DFT results

1. AgMn2InTe4 [I-42m, No. 121], +0.75% biaxial strain parallel to (001): hybrid DFT (HSE06) calculated lowest direct bandgap 2.037 eV, largest local magnetic moment (spin contribution) 4.611 μ_B, energy difference ΔE with respect to the unstrained lattice 0.479 meV/atom, mean biaxial stress (tension positive) 0.299 GPa
2. 2H-silver aluminate, +1.5% biaxial strain parallel to (11-20): hybrid DFT (HSE06) calculated lowest direct bandgap 3.789 eV
3. RbCdInBr6 [P312]: DFT-PBEsol calculated lowest direct bandgap 2.688 eV
4. Rb2PdF3Cl [Amm2, No. 38]: hybrid DFT (HSE06) calculated lowest direct bandgap 3.799 eV
5. Y2ScInN4 [Pmmm, No. 47]: WC calculated lowest direct bandgap 0.641 eV
6. BTe [R-3m, No. 166]: DD-r²SCANH calculated lowest direct bandgap 3.315 eV
7. rhombohedral Se [R-3], at 4 GPa: DD-PBE0 calculated lowest direct bandgap 1.470 eV; vs lab value: Se (P3221) at ambient pressure: smallest direct gap = 1.95 eV (at an unstated temperature)
8. NaLiZnSnSe4 [Pc, No. 7]: DFT-PBEsol calculated lowest direct bandgap 1.462 eV